Simulation summary

At the GGA-PBEsol level, cubic perovskite strontium cobaltite shows a net magnetic moment of 0.48 μB/atom. Experimentally, it has a saturation moment per atom of 0.5 μB (cubic perovskite).